Simulation summary

Calculations on fluorite-type SrF2 with vdW-DF2 yield a calculated least direct gap of 6.46 eV. With DFT (PBEsol), we obtain for Na2Ga2GeS6 (Fdd2) a calculated least direct gap of 2.67 eV. When it is measured, the band gap is 3.1 eV. With DD-r2SCANH with spin-orbit coupling, we obtain for TlAsS2 (P21/c) (on the r2SCAN+rVV10 structure) a calculated least direct gap of 2.51 eV. As measured, it has a band gap of 1.8 eV (lorandite). With HSE06 hybrid DFT, we obtain for ZrW2O8 (P213) a calculated least direct gap of 5.34 eV. Experimentally, ZrW2O8 (P213) has an optical gap of 4.0 eV (at an unstated temperature). With r2SCAN meta-GGA, we obtain for monoclinic ZnAs2 a calculated least direct gap of 0.51 eV. Experiment gives it a band gap of 1.05 eV (monoclinic, exciton optical spectroscopy). Calculations on wurtz-stannite AgCd2GaS4 with LAK yield a calculated least direct gap of 1.85 eV. In the lab, it shows an optical gap of 2.15 eV (orthorhombic, 300 K). Calculations on wolframite InTaO4 (P2/c) with r2SCAN+D3 yield a calculated least direct gap of 4.48 eV. With r2SCAN0, we obtain for RhAs3 (Im-3) a calculated least direct gap of 0.81 eV. Calculations on pyrite FeS2 with HSE06 hybrid DFT yield a calculated least direct gap of 2.73 eV. With r2SCAN0, we obtain for delafossite CuInO2 a calculated least direct gap of 3.84 eV. With r2SCAN+D3, we obtain for calcium copper oxide (Ca2CuO3) (Immm) a calculated least direct gap of 1.35 eV. Calculations on bismuth molybdenum oxide (Bi2Mo3O12) (P21/c) (at the r²SCAN equilibrium geometry) with CAM-B3LYP yield a calculated least direct gap of 6.64 eV. When it is measured, the band gap is 2.88 eV. With PBE0, we obtain for cubic GaV4Se8 a calculated least direct gap of 1.56 eV. Experimentally, it has a band gap of 0.17 eV (cubic lacunar spinel, single crystal, 300 K, infrared reflectivity). Calculations on calomel (HgCl) (at the r2SCAN+rVV10 geometry) with B3LYP yield a calculated least direct gap of 4.21 eV. Calculations on alpha-GaF3 (at the r²SCAN equilibrium geometry) with PBE0 yield a calculated least direct gap of 8.53 eV. Experimentally, it has a band gap of 9.6 eV (rhombohedral). With B3LYP, we obtain for CsCdAuS2 (Cmme) a calculated least direct gap of 3.69 eV.